YSi [P2_1/m, monoclinic] by DFT-PBEsol => density of states within about 0.4 eV of the Fermi level 0.541 states/eV per atom, shear modulus (Hill average) 69.74 GPa, Young's modulus (Hill average) 168.4 GPa, Poisson's ratio (Hill average) 0.207, longitudinal speed of sound in a polycrystal 6.400 km/s, transverse speed of sound in a polycrystal 3.888 km/s
ZnS [P42/mnm] by DFT-HSE06 => calculated band gap 3.42 eV [expt.: ZnS (phase not stated): band gap 3.7 eV (0 K)]
Co3Zn [P-6m2, hexagonal] by MACE-MPA-0 (machine-learned potential) (remark: without LO-TO splitting) => highest zone-center phonon 255 cm-1
ordered Si0.5Ge0.125Sn0.375 [Cm, monoclinic], uniaxial strain ∥ [100]: -1% by DFT-PBEsol => density of states within about 0.2 eV of the Fermi level 0.040 states/eV per atom, energy relative to the unstrained cell 0.833 meV/atom, uniaxial stress, positive in tension -1.048 GPa
ordered Sc0.5Al0.5N [P-4m2, tetragonal], (110) in-plane biaxial strain of -1% by DD-RSH-CAM => calculated band gap 3.85 eV
pyrite-type GeN2, pressure: 15 GPa by DFT-PBEsol (remark: without LO-TO splitting) => highest zone-center phonon 1047 cm-1
ordered K0.5Na0.5Se3At [R3, rhombohedral] by DFT-HSE06 => calculated band gap 1.85 eV
CuAu-ordered CuInS2 [P-4m2], +3% biaxial strain in the (110) plane, other dimensions held by DFT-PBEsol (remark: without LO-TO splitting) => highest zone-center phonon 277 cm-1 [expt.: unstrained CuInS2 (I-42d): highest zone-centre phonon 328 cm⁻¹ (infrared spectroscopy)]
Rb4RuO4 [C2/m, monoclinic], under +3.38% shear between [100] and [010] by DFT-PBEsol (remark: without LO-TO splitting) => highest zone-center phonon 687 cm-1
SrAg2GeS3Se [P1, triclinic] by DFT-PBEsol (remark: doubtful: the gap is so narrow that the bands may be inverted) => electron effective mass 0.23 m_e
SbF3 [Ama2, orthorhombic] by PBEsol+D3(BJ) => volume 14.8 Å³/atom [expt.: volume 16.76 Å³/atom (diffraction)]
ZnSiO3 [R3c, rhombohedral] by rigid-ion Morse (force field) => bulk modulus 190 GPa [expt.: ZnSiO3 (ilmenite): bulk modulus 216 GPa (K' assumed 4, static compression XRD)]
K2FeGeTe4 [I-42m], +1% uniaxial strain along [001], other dimensions held by DFT-HSE06 => calculated band gap 1.04 eV
Mo2Si [I4/mcm, tetragonal], under +3.6% shear between [100] and [001] by PET-OMAD-S (machine-learned potential) => energy relative to the unstrained cell 7.793 meV/atom, shear stress 4.912 GPa
Sr2PdSe [R-3m, rhombohedral] by LDA+SOC => hole mass (harmonic mean over directions) 0.245 m_e
RbLiI2 [Cmcm] by PET-MAD-S 1.6 (machine-learned potential) => formation energy -1.68 eV/atom
Sr2Au3Ge [R-3m, rhombohedral] by r2SCAN-L => density of states within about 0.2 eV of the Fermi level 0.417 states/eV per atom
Ba3SrHf2S8 [C2] by DFT-PBEsol => elastic Debye temperature 179.5 K
SrSiN2 [I-42d, tetragonal] by DFT-r2SCAN => lowest optical phonon at the zone centre (negative if imaginary) 142.0 cm⁻¹
VSn2Se4Te2 [C2/m, monoclinic], lattice fixed to that of VPt2Se4Te2 by r2SCAN+rVV10 => calculated band gap 0.00 eV
In3Al4P4Bi3 [R3m, rhombohedral] by DFT-r2SCAN => formation energy -0.22 eV/atom
ordered In0.5Al0.25Ga0.25As0.5Sb0.5 [Pm, monoclinic] by B3LYP => calculated smallest direct gap 0.516 eV
MoNi4 [I4/m], +3% biaxial strain in the (001) plane by DFT-r2SCAN => volume 11.6 Å³/atom [expt.: unstrained MoNi4 (I4/m): volume 11.66 Å³/atom (diffraction)]
LaSe2 [Immm], +2.25% biaxial strain in the (010) plane, other dimensions held by DFT-r2SCAN => mean distance to the nearest neighbour 2.772 Å, shortest distance from La to its first shell of neighbours 2.967 Å, longest distance from La to its first shell of neighbours 3.321 Å